Computed values

We ran r²SCAN on NaEu2O3 (space group Immm) and found that its maximum local moment m_max is 6.34 Bohr magnetons, its magnetization is 1.66 T, its modulus of the electron spin polarization P(E_F) is 100 % and its E(lowest non-FM order) − E(FM) is 11 meV per magnetic atom.
We ran r2SCAN+rVV10 on KSbSe2S (space group P21) and found that its volumetric mass density is 3.64 g/cm³ and its atomization energy per atom is 3.05 eV atom⁻¹.
We ran DFT (r2SCAN) on VFe3O6 (space group R3) (start: r²SCAN) and found that its starting DFT (r2SCAN) gap for G0W0 is 0.32 eV.
We ran PBE on pyrargyrite (silver thioantimonite) and found that its magnetic moment per atom is 0.00 μB per atom.
When Ca2YOsO6 (space group P21/c) is calculated with r²SCAN, the formation enthalpy is -2.75 eV atom⁻¹.
When CsCuCl3 (space group P6122) is calculated with r2SCAN+rVV10, the cell volume per atom is 26.4 Å^3/atom. Measurements on it find a volume of 26.94 Å³/atom (diffraction).
When Rh3Mn4Te4 (space group P-43m) is calculated with r2SCAN+rVV10, the magnetic moment per atom is 1.55 μB per atom.
We ran r2SCAN+rVV10 on PbGeTeO6 (space group P312) and found that its volumetric mass density is 6.85 g/cm³, its formation energy with respect to competing phases is -16 meV atom⁻¹ and its atomization energy per atom is 4.47 eV atom⁻¹.
We ran r2SCAN+D4 on NH2S3Cl4 (space group P1) and found that its calculated band gap is 2.52 eV.
When LaVN2 (space group P4/mmm) is calculated with PBE, the bulk modulus B is 166 GPa.
We ran r²SCAN on AlSbOF4 (space group P21) and found that its formation enthalpy is -2.99 eV atom⁻¹.
We ran r²SCAN on BaNa4O3 (space group Imm2) and found that its volumetric mass density is 3.25 g/cm³, its formation energy with respect to competing phases is 92 meV atom⁻¹ and its atomization energy per atom is 3.47 eV atom⁻¹.
When GeSi2O6 (space group I-42m) is calculated with r²SCAN, the volumetric mass density is 2.19 g/cm³, the formation energy with respect to competing phases is 58 meV atom⁻¹ and the atomization energy per atom is 5.89 eV atom⁻¹.
When Ru3SrB2 (space group P6/mmm) is calculated with r²SCAN, the formation enthalpy is -0.19 eV atom⁻¹.
We ran HSE06 on Tl4CsBrF4 (space group R-3m) and found that its calculated smallest direct band-gap energy E_g,dir is 3.16 eV.
When HgFe4Sb12 (space group Im-3) is calculated with r²SCAN, the formation enthalpy is 0.05 eV atom⁻¹.